First-principles data

compound  symmetry  system  theory  result  measured
HfRu3Be2Al6  P6/mmm  (11-20) surface  DFT (r2SCAN)  γ$_{surf}$ 2.04 J/m2  -
Cs$_{2}$LaNdSe$_{4}$  P2/m, #10  -  r2SCAN+rVV10  shear modulus 21 GPa; elastic modulus (E) 53 GPa  -
BeScTa$_{2}$N$_{4}$  P2/m, #10  NSP calculation  DFT (r2SCAN)  theoretical electronic band gap 0.00 eV  -
NbPd2Pt  Pmmn  -  DFT (r2SCAN)  bulk modulus B 228 GPa  -
GeSi7  I-42m  -  HSE06+D3  theoretical electronic band gap 0.99 eV  -
MnC4O5N  C2/c  -  r2SCAN+rVV10  lattice energy (E$_{latt}$) 67.3 kJ/mol  -
TaNiAs2  Pnma  -  DFT (r2SCAN)  bulk modulus B 149 GPa  -
Ta$_{7}$Si$_{5}$As$_{6}$S  P$\bar{4}$m2, #115  -  DFT (LDA)  shear modulus 113 GPa; elastic modulus (E) 282 GPa  -
Ca$_{2}$PCl  Fd$\bar{3}$m, #227  -  hybrid DFT (HSE06)  theoretical E$_{g}$^dir 2.39 eV; crystal density 2.36 g/cm3; decomposition energy (negative if stable) 17 meV/atom  -
phosphorus(V) oxide  C2/c, #15  -  GW (G0W0@r2SCAN)  theoretical electronic band gap 8.36 eV  P2O5 (amorphous): optical gap = 8.6 eV (UV absorption edge)
Sc$_{2}$Fe$_{3}$Co  P$\bar{4}$3m, #215  -  DFT (r2SCAN)  magnetization M 1.11 Bohr magnetons per atom  -
HgIn16Ge7S32  C2/m  -  r2SCANh  theoretical electronic band gap 1.46 eV  -
Hf$_{8}$C$_{5}$  R$\bar{3}$m, #166  -  DFT (r2SCAN)  volume 15.2 Å3/atom  -
KYMnWO$_{6}$  P2$_{1}$, #4  -  hybrid DFT (HSE06)  theoretical electronic band gap 3.52 eV  -
MnPtSi  Pnma  (100) surface  DFT (r2SCAN)  electron work function 4.25 eV  -
AgCuZnSiTe$_{4}$  Pc, #7  -  hybrid DFT (HSE06)  theoretical electronic band gap 1.15 eV  -
NiPd4Pt8Al  Amm2  -  DFT (r2SCAN)  formation energy -0.24 eV/atom  -
La$_{4}$FeGa$_{3}$O$_{12}$  R$\bar{3}$c, #167  -  r2SCAN+U  site magnetic moment (max.) 3.98 μ_B; net magnetization 0.00 T; energy change from FM to the most stable non-FM ordering -1 meV per magnetic atom  -
GaAlSb2  I-42d  -  HSE06+D3  volume 27.9 Å3/atom  -
copper(II) metaphosphate  C2/c, #15  -  r2SCAN+U+rVV10  volume 11.6 Å3/atom  volume = 11.86 Å³/atom (diffraction)
ThHf2N3  P-3m1  -  DFT (r2SCAN)  area-averaged γ of the equilibrium crystal shape (ECS) 1.63 J/m2; fractional area of the dominant set of symmetry-equivalent faces on the Wulff polyhedron 79 %; Wulff shape flatness 1; Wulff shape elongation 1.05; Wadell sphericity of the Wulff polyhedron 0.85; E$_{f}$ of a 5 nm nanoparticle -1.648 eV/atom  -
sodium phosphate monobasic  P2$_{1}$/c, #14  -  DFT (r2SCAN)  crystal density 2.40 g/cm3; decomposition energy (negative if stable) -8 meV/atom; cohesive energy E$_{c}$ 4.48 eV/atom  density = 2.36 g/cm³
Mg$_{8}$TiHg$_{7}$  P4mm, #99  -  DFT (r2SCAN)  bulk modulus B 57 GPa  -
arsenic(III) telluride  P2$_{1}$/c, #14  -  r2SCAN+rVV10  shear modulus 13 GPa; elastic modulus (E) 31 GPa  -
CuMg$_{4}$O$_{5}$  P2$_{1}$/m, #11  -  r2SCAN+U  shear modulus 111 GPa; elastic modulus (E) 269 GPa  -
HfZr3O8  P-1  -  DFT (r2SCAN)  theoretical electronic band gap 4.23 eV  -
PbHfTi$_{2}$O$_{8}$  C2/c, #15  -  r2SCAN+rVV10  bulk modulus B 167 GPa  -
Ba$_{2}$Si$_{5}$N$_{8}$  Pmn2$_{1}$, #31  -  DFT (r2SCAN)  crystal density 4.63 g/cm3; decomposition energy (negative if stable) -18 meV/atom; cohesive energy E$_{c}$ 5.75 eV/atom  -
Na2TlInS4  P2/m  -  DFT (r2SCAN)  crystal density 4.74 g/cm3; decomposition energy (negative if stable) 6 meV/atom; cohesive energy E$_{c}$ 3.20 eV/atom  -
Fe$_{5}$AlB$_{4}$  Pmmm, #47  -  DFT (r2SCAN)  site magnetic moment (max.) 2.86 μ_B; net magnetization 1.30 T; abs((N_↑ − N_↓)/(N_↑ + N_↓)) at E$_{F}$ 8 %; energy change from FM to the most stable non-FM ordering 26 meV per magnetic atom  -
Cs4GeSiAs4  I222  -  hybrid DFT (HSE06)  theoretical E$_{g}$^dir 1.96 eV; theoretical E$_{gap}$ with SO coupling 1.56 eV  -
calcium hafnate  R$\bar{3}$, #148  -  DFT (LDA)  theoretical electronic band gap 5.02 eV  -